Simulation summary

α-sodium ferrite in R-3m, (11-20) facet, 7.6 Å thick film by DFT (r2SCAN) (remark: not the ground state; doubtful: it includes the strain energy of another functional's geometry) -> specific surface energy 1.3 J/m^2
SiO₂ (silicon dioxide), (001) film, ca. 7 Å thick by HSE06@PBE -> computed VBM–CBM gap 5.5 eV
ordered MoSe₀.₂₅Te₁.₇₅ in P3m1, neutral vacant Mo site (Va_Mo) (site 4 of 4), vs. pure elements, 36 atoms/cell by rev-vdW-DF2 -> defect formation energy 3.3 eV
ordered In₀.₂₅Ga₀.₅Al₀.₂₅As in R3m, (11-20) facet, 4.1 Å thick film by DFT-PBE -> mean distance to the closest neighbouring atom 2.455 Å, film thickness t from the outermost nuclear positions 2.913 Å, minimum distance between any two atoms 2.418 Å
hafnium tantalum carbide (HfTaC₂) in P4/mmm, (110) facet, 6.8 Å thick film by DFT-PBE -> N(E) within ~0.2 eV of EF 0.267 states/eV per atom
VOClBr in Imm2, sheet, 2 layers by vdW-DF-C09 -> cleavage energy 0.4 J/m^2
ordered Ga₀.₅In₀.₅As₀.₅Sb₀.₅ in P3m1 by MS2 -> computed VBM–CBM gap 0.0 eV
MoP (molybdenum phosphide) in P-6m2, S substitutional on P (S_P), 25% S-doped by DFT (LDA) -> N(E) within ~0.4 eV of EF 0.372 states/eV per atom
Al5PAs4 in Imm2 by DFT-PBEsol (remark: without LO-TO splitting) -> maximum zone-center phonon frequency (no LO-TO splitting) 420 cm^-1
ordered Sn₀.₅Si₀.₅C in P6₃mc, (10-10) facet, 14.5 Å thick film by DFT-PBE -> work function Φ 5.0 eV
barium manganese phosphide (BaMn₂P₂) in I4/mmm by DFT-PBEsol -> N(E) within ~0.2 eV of EF 0.646 states/eV per atom, electron spin polarization in an energy window around EF -41.29 %, largest atomic spin magnetic moment 1.452 μB [expt.: BaMn2P2 (ThCr2Si2-type tetragonal, I4/mmm): ordered moment 4.2 μB (powder, for Mn, neutron diffraction)]
MoAs₂ (molybdenum diarsenide) in C2/m by DFT-PBEsol -> N(E) within ~0.2 eV of EF 0.347 states/eV per atom